NbSnSr₂O₆ in #123; SevenNet-0 (machine-learned potential) (remark: without LO-TO splitting); highest-frequency Γ mode without LO–TO splitting: 617 1/cm
rhombohedral GeSe; DFT-r2SCAN (remark: without LO-TO splitting); highest-frequency Γ mode without LO–TO splitting: 187 1/cm [observed: GeSe (gamma, hexagonal layered, P63mc): highest zone-centre phonon 269 cm⁻¹ (Raman spectroscopy)]
InLiMoO4 in Cm; MACE-MPA-0 (machine-learned potential) (remark: without LO-TO splitting); highest-frequency Γ mode without LO–TO splitting: 886 1/cm
MnFe in #221; CHGNet 0.3.0 (machine-learned potential) (remark: without LO-TO splitting); highest-frequency Γ mode without LO–TO splitting: 98 1/cm
zinc-blende CdTe; PET-OMAD-S (machine-learned potential) (remark: without LO-TO splitting); highest-frequency Γ mode without LO–TO splitting: 143 1/cm [observed: highest zone-centre phonon 141 cm⁻¹ (Raman scattering)]
Al₁₂Hf₃Sc in #99; SevenNet-l3i5 (machine-learned potential) (remark: without LO-TO splitting); highest-frequency Γ mode without LO–TO splitting: 302 1/cm
Li₂AgN in #123; PET-OMat-S (machine-learned potential) (remark: without LO-TO splitting); highest-frequency Γ mode without LO–TO splitting: 654 1/cm
rutile GeO₂ in #136, uniaxial [001] strain of -1.5%; DFT-PBEsol (remark: without LO-TO splitting); highest-frequency Γ mode without LO–TO splitting: 821 1/cm [observed: unstrained GeO2 (rutile-type, P42/mnm): highest zone-centre phonon 873 cm⁻¹ (300 K, micro-Raman spectroscopy)]
fluorite-type NiSi₂, uniaxial [001] strain of -3%; DFT-PBE (remark: without LO-TO splitting); highest-frequency Γ mode without LO–TO splitting: 348 1/cm
AuCu3-type YIn3 in Pm-3m; PET-MAD-S 1.6 (machine-learned potential) (remark: without LO-TO splitting); highest-frequency Γ mode without LO–TO splitting: 163 1/cm
Ta₂N₂PBr in #7; PET-OMAD-S (machine-learned potential) (remark: without LO-TO splitting); highest-frequency Γ mode without LO–TO splitting: 752 1/cm
LiC in Immm, +4.5% biaxial strain in the (001) plane; PBE+D3 (remark: without LO-TO splitting); highest-frequency Γ mode without LO–TO splitting: 1856 1/cm [observed: unstrained LiC (Immm): highest zone-centre phonon 1872 cm⁻¹ (powder, Raman at room temperature)]